First-principles data

Ba3Bi4Mg2 (C2/m); HSE06 with spin-orbit coupling; spin–orbit lowering of the HSE06 gap E_g: 0.00 eV
Pt8V (I4/mmm); r²SCAN, with faces that a learned potential relaxed and DFT didn't; 5 nm particle formation energy from slabs optimized with a machine learning potential rather than DFT: -0.002 eV per atom
Zr2Ta3Ge4 (P21/c), (11-1) surface; r2SCAN; work function: 4.63 eV
tetragonal silicon disulfide (I-42d); B3LYP; calculated minimum vertical gap between the valence and conduction bands: 4.82 eV; crystal density: 2.13 g/cc; energy relative to the most stable decomposition products: 72 meV per atom; vs experiment: SiS2 (orthorhombic, Ibam): density = 2.04 g/cm³
CsGaP (C2/m), (20-3) surface; r²SCAN+rVV10; work function: 1.92 eV
Se3Sn (P2_1/m); QSGW with the vertex; quasiparticle band gap from QSGW including vertex corrections: 0.41 eV; E_g^dir (QSGW + vertex): 0.42 eV
Br3H4NPb (Pnma); HSE06; calculated bandgap energy: 3.53 eV
Cl2Re3Se4Tl (P-1); r²SCAN+rVV10; net spin moment: 0.00 Bohr magnetons per atom
Sc2OsRh (Fm-3m), (111) surface; r²SCAN+rVV10; surface energy per unit area: 2.42 J/m²
MoNb17O36Ti6 (P1); r2SCAN; bulk modulus B_0: 165 GPa
ErTl7(001) surface (P4/mmm); r2SCAN (remark: on the second side of (001), next to Tl); DFT-r2SCAN reaction barrier for NH3 dissociation starting from the free molecule and clean surface: 1.82 eV; energy barrier for NH3 dissociation from the molecularly adsorbed state (r²SCAN): 1.98 eV; transition-state (TS) energy for NH3 splitting at the r2SCAN level: 1.818 eV; E_ads(dissociated NH3, adjacent fragments, r2SCAN): 1.09 eV
Pd2AgAu (R3m), (0001) surface; r2SCAN; surface energy per unit area: 0.98 J/m²
α-silicon nitride (P31c); G0W0@r²SCAN; calculated G₀W₀ gap: 7.01 eV; vs experiment: optical gap = 5.6 eV (powder, diffuse reflectance edge)
CuErO8W2 (P2/c), neutral O vacancy (V_O), O-rich limit; r2SCAN; E_f: 4.79 eV
Cu3OZr3 (Fd-3m), S at an interstitial site (S_i); r2SCAN; V(host + one S atom) − V(host): 14.5 Å^3; change in the cell's net magnetic moment due to a single sulfur interstitial: 0.00 Bohr magnetons
L1₂-ordered AgPt3; r²SCAN+rVV10; volume per atom: 15.4 Å³/atom; vs experiment: volume = 14.83 Å³/atom (diffraction)
Bi2O7Si2 (C2/m), Zn at an interstitial site (Zn_i); r²SCAN, against HSE06's band edges; donor transition level below the conduction band minimum: 1.29 eV; deepest defect level measured from the nearest band edge: 1.29 eV
CoEr2Ge6 (Cmce); r²SCAN+rVV10; crystal density: 8.37 g/cc; energy relative to the most stable decomposition products: -29 meV per atom; total DOS at the Fermi energy: 0.31 per eV per atom
Ag3La2Mg5 (Cmc2_1); r²SCAN+rVV10; volume per atom: 23.7 Å³/atom
Zr2Zn3Ga3 (Pmmm), (112) surface; r2SCAN; work function: 4.26 eV
Sr2Ti3O8 (C2/m); HSE06 (on a learned potential's structures, which DFT didn't relax again where its forces were small, with any size correction from that potential's own relaxations, and in HSE06's lattice) (remark: here with no correction for the supercell's size); HSE06 diffusion barrier for interstitial copper along the most favourable path: 0.898 eV
CuAu-ordered CuAlSe2 (P-4m2), elements: metals; r2SCAN; minimum swap energy ΔE_swap over pairs of unlike atoms: 1.03 eV
NSc6Zr2 (C2/c); r2SCAN; ΔE_f: -0.44 eV per atom
Cr3Si-type Nb3Os; r2SCAN; elongation of the Wulff shape: 1; flatness of the crystal's equilibrium form: 1; Wulff-shape surface energy Σγ_hkl A_hkl/ΣA_hkl: 2.875 J/m²; energy of formation of a 5 nm nanocrystal: 0.064 eV per atom; equilibrium morphology sphericity: 0.99
Ga3PdSr (Cmcm); r2SCAN; ΔE_f: -0.66 eV per atom
BiSb3O4Br4 (Amm2); HSE06; calculated bandgap energy: 2.41 eV
tetragonal CaTiO3 (I4/mcm); r²SCAN+rVV10; crystal density: 4.07 g/cc; energy relative to the most stable decomposition products: 19 meV per atom; cohesion energy: 6.62 eV per atom; vs experiment: CaTiO3 (perovskite, Pnma): density = 4 g/cm³ (approximate)
B8LuRh8Y(001) surface (P-4m2); r2SCAN; adsorption energy of intact CH4 (r²SCAN): -0.34 eV
Hf2OsRu(110) surface (Fm-3m); r2SCAN; surface energy per unit area: 2.69 J/m²
MoNb4Se10 (R3m); r2SCAN (remark: the magnetic order is undecided); largest atom-resolved magnetic moment: 0.56 Bohr magnetons; magnetization: 0.12 T; magnitude of the spin polarization at the Fermi level: 64 %; min(E_non-FM) − E_FM: 0.0 meV per magnetic atom
Ni3Si (Pm-3m), (111) surface; RPBE (remark: on (111), next to Ni and Si); DFT-RPBE N2 dissociation barrier relative to the adsorbed molecule: 2.88 eV; E_a(N2(g) dissociative adsorption, RPBE): 2.69 eV; DFT-RPBE energy of side-by-side N2 dissociation products: 2.65 eV; E_TS for N2 dissociation in RPBE: 2.693 eV
Y2ZnS4 (Pnma); PBEsol, at the ground state's structure; estimated depth of the Ce³⁺ 5d level below the conduction band edge: 0.42 eV